L12 TiPt3 in No. 221 by EAM (force field) → lowest optical phonon at the zone centre (negative if imaginary) 92.20 cm⁻¹
Bi2TiAlO6 in No. 123, at 1.5 GPa by r²SCAN → volume 11.4 Å³/atom
Ta5Mo3 in No. 155 by EAM (force field) → volume 17.3 Å³/atom
Be2Hg3Zn3S8 in No. 156 by GGA-PBE → energy of formation -0.50 eV/atom
Sr3CaSe4 in No. 65 by GGA-PBE → energy of formation -2.04 eV/atom
fluorite-type CoSi2, +0.8% (110) biaxial strain by LDA → lowest optical phonon at the zone centre (negative if imaginary) 334.4 cm⁻¹
TaNbO5 in No. 107, at 6 GPa by RPBE → calculated band gap 1.48 eV
B2AsSb in No. 156, -0.8% (0001) biaxial strain by GGA-PBEsol → energy relative to the unstrained cell 2.058 meV/atom, mean in-plane stress, positive in tension -2.608 GPa
GeSiC2 in No. 25 by rSCAN → density of states within about 0.2 eV of the Fermi level 0.236 states/eV per atom, mean Fermi velocity 7.959 10⁵ m/s
Pb3SeTe2 in No. 187, same cell size and shape as Ca3SeTe2 by rev-vdW-DF2 → bulk modulus 69 GPa
AlInN2 in No. 115 by GGA-PBE → volume 13.1 Å³/atom
W in Im-3m by GGA-PBE → volume 16.2 Å³/atom; vs measured: volume 15.85 Å³/atom (diffraction)